First-principles data

crystal & symmetry & case & theory & remark & top optical phonon [cm-1] & expt. \\
\hline
hexagonal SrCuPb & P6$_{3}$/mmc & - & PET-MAD-S 1.6 (machine-learned potential) & without LO-TO splitting & 157 & - \\
tetragonal Ag$_{2}$HgGeTe$_{4}$ & I$\bar{4}$2m & - & r²SCAN & without LO-TO splitting & 218 & - \\
K2NiF4-type Sr$_{2}$CrO$_{4}$ & - & - & SevenNet-l3i5 (machine-learned potential) & without LO-TO splitting & 434 & - \\
monoclinic Pb$_{7}$Se$_{2}$Te$_{5}$ & C2/m & - & MACE-MPA-0 (machine-learned potential) & without LO-TO splitting & 140 & - \\
pyrite-type SiO$_{2}$ & Pa$\bar{3}$ & at 1.5 GPa & AM05 & without LO-TO splitting & 813 & SiO2 (rutile (stishovite), P42/mnm) at ambient pressure: highest zone-centre phonon 967 cm⁻¹ (Raman scattering) \\
orthorhombic Sn$_{4}$GeSi$_{3}$ & Pmm2 & - & PET-OMat-S (machine-learned potential) & without LO-TO splitting & 377 & - \\
orthorhombic TiIrPtAu & Pmmm & - & r²SCAN & without LO-TO splitting & 201 & - \\
CoCuTi2 & Imm2 & on the lattice of CoCuAl2 & r²SCAN & without LO-TO splitting & 362 & - \\
rhombohedral KCe$_{2}$FeO$_{6}$ & R$\bar{3}$ & - & PBEsol & without LO-TO splitting & 569 & - \\
trigonal CdZn$_{3}$S$_{3}$Te & P3m1 & -1.5% uniaxial strain along [1-100] & r²SCAN & without LO-TO splitting & 335 & - \\
trigonal BaCaAg$_{2}$As$_{2}$ & P$\bar{3}$m1 & - & r²SCAN & without LO-TO splitting & 199 & - \\
orthorhombic Cd$_{3}$PbTe$_{4}$ & Pmm2 & on the lattice of Cd3HgTe4 & PET-MAD-S 1.6 (machine-learned potential) & without LO-TO splitting & 166 & - \\
trigonal ZrHfS$_{3}$Te & P3m1 & +0.5% biaxial strain in the (0001) plane & rVV10 & without LO-TO splitting & 307 & - \\
orthorhombic Sc$_{4}$AsP$_{2}$Te & Cmmm & - & r²SCAN & without LO-TO splitting & 301 & - \\
orthorhombic MoWGe$_{4}$ & Cmmm & - & HSE06 & without LO-TO splitting & 280 & - \\
monoclinic VMoGe$_{4}$ & C2/m & - & HISS & without LO-TO splitting & 310 & - \\